Calculated properties

ZnNa2S2 (P-4m2)
functional: HSE06
theoretical band gap Eg: 2.86 eV

YI3 (R-3)
functional: HSE06
theoretical band gap Eg: 3.79 eV

CrBaO2 (P4/mmm)
functional: r2SCAN+U
theoretical band gap Eg: 0.54 eV

Na2KP (Fm-3m)
functional: DD-RSH-CAM
theoretical band gap Eg: 2.12 eV

ThAu2Tl2Te4 (I-42d)
functional: r2SCAN+rVV10
theoretical band gap Eg: 0.77 eV

MoCaF6 (Fm-3m)
functional: HSE06
theoretical band gap Eg: 2.25 eV

LiBO2 (Pna2_1)
functional: HSE06
theoretical band gap Eg: 10.13 eV
expt.: LiBO2 (P21/c): optical gap = 7.56 eV (vacuum-UV transmission cutoff)

LiBi3O4Cl2 (Amm2)
functional: G0W0 with spin-orbit coupling
theoretical band gap Eg: 3.75 eV

CsBF4 (P6_3mc)
functional: HSE06
theoretical band gap Eg: 9.15 eV

InMgKSb2 (Pnma)
functional: HSE06
theoretical band gap Eg: 0.60 eV

FeOF (Pmn2_1)
functional: r2SCAN+U+rVV10
theoretical band gap Eg: 2.81 eV

Rb2PbBr6 (Fm-3m)
functional: HSE06
theoretical band gap Eg: 0.99 eV

SnAuTa6 (Pm-3)
functional: PBE
theoretical band gap Eg: 0.00 eV

ZnAl2SiP4 (I-4)
functional: HSE06
theoretical band gap Eg: 2.02 eV

BeKP (C2/m)
functional: r2SCAN+rVV10
theoretical band gap Eg: 2.30 eV

Hf2WO7 (C2221)
functional: PBE
theoretical band gap Eg: 2.50 eV

Mn6NiCa3O16 (Cm)
functional: HSE06
theoretical band gap Eg: 3.43 eV

AlHTe (Pmn2_1)
functional: HSE06
theoretical band gap Eg: 3.78 eV

LaNa3Br6 (P2_1/c)
functional: HSE06
theoretical band gap Eg: 3.99 eV

NbScRa2O6 (Amm2)
functional: r2SCAN
theoretical band gap Eg: 2.05 eV

RbLiSb2O6 (P-31m)
functional: HSE06
theoretical band gap Eg: 4.91 eV

VNbRb2Cl6 (P-3m1)
functional: r2SCAN+U+rVV10
theoretical band gap Eg: 1.87 eV

BaO (P6_3/mmc)
functional: HSE06
theoretical band gap Eg: 3.48 eV
expt.: BaO (rocksalt, Fm-3m): band gap = 4.0 eV

Sn4Zn2Th3 (I-42d)
functional: HSE06
theoretical band gap Eg: 0.00 eV